DFT results

According to LDA, face-centered cubic Ni has a bulk modulus B of 260 GPa. In the lab, it shows a bulk modulus of 187.6 GPa (0 K).
At the HSE06 level, LiHfIrGe [F-43m, cubic] shows a bulk modulus B of 169 GPa.
According to rigid-ion Morse (force field), Ba4CaO5 [I4/m] has a bulk modulus B of 63 GPa.
At the PET-MAD-S 1.6 (machine-learned potential) level, MgCd3Se2Te2 [Cmm2, orthorhombic] shows a bulk modulus B of 42 GPa.
At the GFN1-xTB (tight binding) level, Ga2Al2As3Sb [R3m, rhombohedral] shows a bulk modulus B of 61 GPa.
According to PET-OMat-S (machine-learned potential), Pb2GeZnTe4 [Cmmm, orthorhombic] has a bulk modulus B of 32 GPa.
According to rev-vdW-DF2, Mg2Al2S3Te2 [P-3m1, trigonal] has a bulk modulus B of 36 GPa.
At the PBEsol level, zinc-blende CdSe shows a bulk modulus B of 52 GPa. Experiment gives CdSe (P63mc) a bulk modulus of 55 GPa.
At the PBEsol level, Au3Ag4In2 [C2/m] shows a bulk modulus B of 121 GPa.
At the SevenNet-l3i5 (machine-learned potential) level, CrPd3Rh5 [Imm2, orthorhombic] shows a bulk modulus B of 209 GPa.
At the r2SCAN level, YSc3O6 [R-3] shows a bulk modulus B of 145 GPa.
At the SevenNet-0 (machine-learned potential) level, Sr3Zn2Sn2 [Immm, orthorhombic] shows a bulk modulus B of 33 GPa.
At the PBEsol level, Rh5GaP [P4/mmm] shows a bulk modulus B of 246 GPa.
According to r2SCAN, W2MoCo2Si4 [P3m1] has a bulk modulus B of 199 GPa.
At the r2SCAN level, ZrAgZn [P-62m, hexagonal] shows a bulk modulus B of 116 GPa.
According to rVV10, HfMoPtS6 [Cm] has a bulk modulus B of 43 GPa.
At the MACE-MPA-0 (machine-learned potential) level, Y3CoZn2 [P4/mmm] shows a bulk modulus B of 68 GPa.
According to PBEsol, BaMgLa2O5 [Immm, orthorhombic] has a bulk modulus B of 117 GPa.
According to PBEsol, KLuTe2 [P63/mmc, hexagonal] has a bulk modulus B of 31 GPa.
According to MACE-MPA-0 (machine-learned potential), Fe2Co3Zn [P-3m1, trigonal] has a bulk modulus B of 197 GPa.
According to SevenNet-l3i5 (machine-learned potential), Ru4CuAl3 [R-3m, rhombohedral] has a bulk modulus B of 210 GPa.
According to SevenNet-0 (machine-learned potential), PbCu3O4 [Pc] (remark: doubtful: it relaxed to a cell whose proportions differ from the given one's by over 8%) has a bulk modulus B of 91 GPa.
At the PET-OMAD-S (machine-learned potential) level, ScNbBi [I4/mmm, tetragonal] shows a bulk modulus B of 94 GPa.
At the PBEsol level, Sc2Rh4Cu2B [I4/mmm, tetragonal] shows a bulk modulus B of 191 GPa.
At the HSE06 level, B2 CoAl [Pm-3m] shows a bulk modulus B of 205 GPa. Experimentally, it has a bulk modulus of 162 GPa (CsCl type).
At the vdW-DF2 level, SiGeO4 [I-4] shows a bulk modulus B of 30 GPa.
At the PET-OMAD-S (machine-learned potential) level, Sc5SiS4 [I4/m] shows a bulk modulus B of 98 GPa.
According to MACE-MPA-0 (machine-learned potential), ZrFeBC [P4/nmm, tetragonal] (remark: not the ground state) has a bulk modulus B of 185 GPa.
At the PET-OMat-S (machine-learned potential) level, Cu2HgSnSSe3 [Amm2] shows a bulk modulus B of 53 GPa.
At the MACE-MPA-0 (machine-learned potential) level, Ni4FeAl5 [P4/mmm] shows a bulk modulus B of 172 GPa.
According to PBEsol, InZrN2 [P4/mmm, tetragonal] has a bulk modulus B of 200 GPa.
According to PBEsol, HfZrAsP [P-6m2, hexagonal] has a bulk modulus B of 143 GPa.